Simulation summary

Crystal  Symmetry  Functional  Result  expt.
double perovskite NaBa2OsO6  -  HSE  atomic volume 14.2 Å3/atom  volume 14.23 Å³/atom (diffraction)
TaNiPt  I4mm  r²SCAN  ΔH_f -0.58 eV per atom  -
Na2FeNbO6  P2_1/c  GGA-PBE  magnetic moment per atom 0.00 μB per atom  -
NaBaInSb2  I-4m2  r2SCAN+rVV10  density ρ 5.44 g/cc; energy relative to competing phases 31 meV atom⁻¹; cohesion energy 3.06 eV per atom; DOS at the Fermi level 0.01 per eV per atom  -
La2MnVO6  R-3  r2SCAN+U  ΔH_f -3.13 eV per atom  -
Sm(OH)Se·H2O  Cm  vdW-DF-cx  ΔH_f -1.53 eV per atom  -
Li4(PO4)F  I-4  r²SCAN  atomic volume 9.6 Å3/atom  -
Li2YbSn  Fm-3m  r²SCAN  ΔH_f -0.54 eV per atom  -